Computed values

formula	space group	case	functional	remark	result	experiment
Cu2S2SiTe2Zn	#42	substitutional Bi on the Te site (BiTe), on 1 of 8 sublattice sites	HSE06	-	theoretical widest gap near the Fermi level 0.355 eV; theoretical gap between filled and empty levels 0.000 eV	-
Ge7V10	#162	substitutional Sb on the Ge site (Sb_{Ge}) (12-fold site), on 1 of 14 sublattice sites	PET-OMAD-S (machine-learned potential)	-	substitution energy 1.11 eV	-
Al2CoSi2(010) surface	#12	7.3 Å thin film	HSE06	-	work function 4.79 eV	-
Sc6Se2S3	C2/m	(010) surface, 16.4 Å film	r2SCAN+D3(BJ)	doubtful: it includes the strain energy of another functional's geometry	surface energy 1.28 J/m2	-
O2Ru	#136	-	PBEsol+DMFT	-	largest lasting moment of a d shell in the paramagnet 0.642 μB; largest instantaneous moment of a d shell 1.657 μB	-
LiO6Sr3Ta	#167	neutral vacant Li site (VLi), 44 atoms/cell	DD-RSH-CAM	doubtful: the cell, or its vacuum, may be too small for this result	theoretical widest gap near the Fermi level 5.957 eV	-
CoFe4Si	#123	-	r²SCAN	-	lattice constant a 2.916 Å; lattice constant c 8.049 Å; density 7.533 g/cm³; mean distance to the nearest neighbour 2.447 Å; shortest distance between two atoms 2.416 Å	-
VW	#221	-	LDA	-	density of states within about 0.4 eV of the Fermi level 0.895 states/eV per atom	-
monoclinic Cu2GeS3	Cc	-	PBEsol	-	volume 17.9 Å³/atom	-
IrPd3Pt4	#12	neutral Pd-on-Ir antisite (PdIr), 32 atoms/cell	r2SCAN+D3(BJ)+SOC	-	density of states within about 0.4 eV of the Fermi level 1.344 states/eV per atom	-
Au5Pd4(100) surface	#139	4.3 Å thin film	LDA	doubtful	work function 5.19 eV	-
Ba3SSe2	#164	-	HSE06	-	theoretical widest gap near the Fermi level 2.915 eV; theoretical gap between filled and empty levels 2.915 eV	-
Ga3La(001) surface	#12	20.8 Å thin film	HSEsol	doubtful: it includes the strain energy of another functional's geometry	surface energy 1.14 J/m2	-
MgSn3O4	C2/m	-	HSE06+D3	-	theoretical smallest direct gap 1.755 eV	-
PbZn3SSe3	Pmm2	-	AM05	doubtful: it includes the strain energy of another functional's geometry	formation energy -0.51 eV/atom	-
Cu2O4SiZn	#12	-	PBEsol	-	electron effective mass 0.52 m_e	-
CuFeSb	#166	-	PBEsol+DMFT	-	largest lasting moment of a d shell in the paramagnet 1.069 μB; largest instantaneous moment of a d shell 2.007 μB	-
Sc2Te3	R-3c	(0001) surface, 9.9 Å film	LDA	-	ionization potential 5.60 eV	-
ClI2Zr	#38	-	PET-OMat-S+D3(BJ) (machine-learned potential)	-	shear modulus (Hill average) 5.59 GPa; Young's modulus (Hill average) 14.65 GPa; Poisson's ratio (Hill average) 0.311	-
Co3Fe4Pd(100) surface	#139	7.7 Å thin film	PBEsol	-	mean distance to the nearest neighbour 2.386 Å; distance between the film's outermost nuclei 6.122 Å; shortest distance between two atoms 2.335 Å	-
Cl6CsTc	#166	-	optB88-vdW	doubtful: the average over energy may be far from the value at the Fermi level itself, and can even change the other way	density of states within about 0.4 eV of the Fermi level 0.868 states/eV per atom	-
NiCO3	R-3c	-	PBEsol+U	not the ground state	largest spin moment on one atom 1.752 μB	ordered moment = 1.9 μB (for Ni, at 4.5 K, by neutron diffraction, on a powder)
SSeW	#187	substitutional Cl on the S site (ClS), on 1 of 8 sublattice sites	rev-vdW-DF2	-	theoretical widest gap near the Fermi level 0.572 eV; theoretical gap between filled and empty levels 0.000 eV	SSeW (P3m1): optical gap = 1.9 eV (film, 1 layer, 0 K, photoluminescence)
CaGe2Pd4	#136	substitutional Au on the Pd site (AuPd), on 1 of 16 sublattice sites	HSE06	-	substitution energy 0.78 eV	-